compound; symmetry; method; remark; result; expt.
cubic Ca₃Ti₅O₁₂; Ia-3d; DFT-r2SCAN; the magnetic order is undecided; "largest atom-resolved magnetic moment 0.63 μB; magnetic polarization J 0.09 T"; -
tetragonal MnFe₄SiB₂; I4/mcm; DFT-r2SCAN; -; "largest atom-resolved magnetic moment 2.59 μB; magnetic polarization J 1.63 T; Fermi-level spin polarization magnitude 18 %; min(E_non-FM) − E_FM 53 meV per magnetic atom"; MnFe4SiB2 (alloy, tetragonal Cr5B3 type, I4/mcm): saturation moment per atom 1.065 μB (5 K, SQUID magnetometry)
rhombohedral CaMn(CO₃)₂; R-3; r2SCAN+U; -; "largest atom-resolved magnetic moment 4.30 μB; magnetic polarization J 0.00 T; min(E_non-FM) − E_FM -2 meV per magnetic atom"; -
orthorhombic VNiAs; Pnma; r2SCAN+rVV10; -; "largest atom-resolved magnetic moment 1.76 μB; magnetic polarization J 0.00 T; Fermi-level spin polarization magnitude 0.00 %; min(E_non-FM) − E_FM -69 meV per magnetic atom"; -
orthorhombic GeVO₄; Cmmm; r2SCAN+U; -; "largest atom-resolved magnetic moment 0.79 μB; magnetic polarization J 0.00 T; min(E_non-FM) − E_FM -12 meV per magnetic atom"; -
cubic Zr₆Co₁₆Zn₇; Fm-3m; DFT-r2SCAN; -; "largest atom-resolved magnetic moment 1.43 μB; magnetic polarization J 0.00 T; Fermi-level spin polarization magnitude 0.00 %; min(E_non-FM) − E_FM -13 meV per magnetic atom"; -
orthorhombic MnPd₃Ge₂; Pnma; DFT-r2SCAN; the magnetic order is undecided; "largest atom-resolved magnetic moment 3.97 μB; magnetic polarization J 0.51 T; Fermi-level spin polarization magnitude 25 %; min(E_non-FM) − E_FM 3 meV per magnetic atom"; -
BaV4O9; P2/c; r2SCANh; the magnetic order is undecided; "largest atom-resolved magnetic moment 0.79 μB; magnetic polarization J 0.00 T"; -